{"formula": "GeInSbS4", "sg": "R3m", "xc": "r2SCAN+rVV10", "volume [Å³/atom]": 22.8}
{"formula": "Ba₂SbNbTe₆", "sg": "P3̄m1", "xc": "PBEsol", "volume [Å³/atom]": 33.4}
{"formula": "SnZnO₂", "sg": "P4mm", "case": "under 4 GPa pressure", "xc": "PBE+D3(BJ)", "volume [Å³/atom]": 14.8}
{"formula": "KNaSe", "sg": "P4/nmm", "experiment": "KNaSe (Pnma): volume 28.00 Å³/atom (diffraction)", "xc": "LDA", "volume [Å³/atom]": 29.3}
{"formula": "SnGeSiTe₆", "sg": "Cc", "xc": "r²SCAN", "density [g/cm³]": 5.277, "mean distance to the nearest neighbour [Å]": 2.622, "lattice constant a [Å]": 13.67, "lattice constant b [Å]": 12.83, "lattice constant c [Å]": 7.276, "β of the conventional cell [°]": 103.7}
{"formula": "Zr₃Si₃N₈", "sg": "R3̄m", "xc": "SevenNet-0 (machine-learned potential)", "bulk modulus [GPa]": 238}
{"formula": "Hg₃Zn₃SeTe₅", "sg": "P3m1", "xc": "PBE", "calculated band gap [eV]": 0.00}
{"formula": "CdHg₂", "sg": "P6/mmm", "xc": "PBEsol", "density [g/cm³]": 12.46, "mean distance to the nearest neighbour [Å]": 2.976, "lattice constant a [Å]": 5.148, "lattice constant c [Å]": 2.984, "mean distance from the Cd site to its 14 nearest neighbours [Å]": 3.277}
{"formula": "GeSi₃O₈", "sg": "C2", "xc": "PBEsol", "volume [Å³/atom]": 14.8}
{"formula": "Cu₂Mn₂AsSb", "sg": "P4mm", "case": "uniaxial strain ε = -2.4% along [001]", "xc": "PBEsol", "remark": "not the ground state", "mean transverse strain [%]": 1.290}
{"formula": "HfTiCo3GeSi3", "sg": "Pm", "xc": "PBE", "density of states within about 0.2 eV of the Fermi level [states/eV per atom]": 0.695}
{"formula": "orthorhombic La₂TiO₅", "case": "biaxially strained by -1% in the (010) plane", "xc": "r²SCAN", "longest distance from Ti to its first shell of neighbours [Å]": 2.033, "strain normal to the (010) plane [%]": 0.874}
{"formula": "InGa₃Se₃S", "sg": "P3m1", "xc": "HSE06@PBE", "calculated smallest direct gap [eV]": 1.397}
{"formula": "vacancy-ordered double perovskite rubidium hexaiodoplatinate", "case": "biaxially strained by -3% in the (001) plane", "experiment": "unstrained Rb2PtI6 (Fm-3m): volume 39.20 Å³/atom (diffraction)", "xc": "PET-MAD-S 1.6+D3(BJ) (machine-learned potential)", "volume [Å³/atom]": 37.5}
{"formula": "Ge₇Si₅", "sg": "Cm", "xc": "GFN1-xTB (tight binding)", "volume [Å³/atom]": 23.3}
{"formula": "CaCuSnO₄", "sg": "I4mm", "xc": "PBE+D3(BJ)", "formation energy [eV/atom]": -1.54}